Ag₂GeO₂ (#15), under uniaxial strain of +3% in the [001] direction | GGA-PBEsol | average volume per atom 15 Å3/atom
Li2IrGa (F-43m) | SevenNet-l3i5 (machine-learned potential) | average volume per atom 14 Å3/atom; vs measured: Li2IrGa (Fm-3m): volume = 13.77 Å³/atom (diffraction)